formula & symmetry & system & theory & remark & calculated electronic band gap [eV] & experiment \\
\hline
ErSBr & Pmmn & - & r2SCAN+D3(BJ) & - & 0.82 & - \\
In$_{4}$P$_{2}$AsSb & I$\bar{4}$ & - & evGW0@r2SCAN & - & 0.69 & - \\
Sr$_{2}$SnO$_{4}$ (strontium orthostannate) & P2$_{1}$/m & - & HSE06 & - & 4.16 & Sr2SnO4 (Cmce): optical gap = 4.6 eV (roughly, at an unstated temperature, by optical absorption) \\
LuNi$_{4}$Au & F$\bar{4}$3m & - & optB86b-vdW+SOC & - & 0.00 & - \\
Mg$_{2}$ScCu & F$\bar{4}$3m & on the lattice of Mg2ScPd & vdW-DF3-opt1 & - & 0.00 & - \\
LaRu2GeP & I4mm & +1% biaxial strain in the (001) plane & mBEEF & - & 0.00 & - \\
La2Cr2O3Se2 & I4/mmm & - & WC & not the ground state & 0.00 & - \\
RuSn$_{2}$ & I4/mcm & -0.8% biaxial strain in the (100) plane & HSE06 & - & 0.00 & - \\
SeO$_{2}$ (selenium dioxide) & Fdd2 & - & PBEsol & - & 2.48 & - \\
Ra$_{2}$AsI & R$\bar{3}$m & -1% uniaxial strain along [11-20] & HSE06 & - & 1.90 & - \\
BeCd$_{3}$Se$_{4}$ & I$\bar{4}$2m & on the lattice of BeZn3Se4 & SCAN0 & - & 3.51 & - \\
LaSc$_{3}$InN$_{5}$ & Imm2 & on the lattice of YSc3InN5 & optB88-vdW & doubtful: the gap is so narrow that the bands may be crossed or inverted & 0.13 & - \\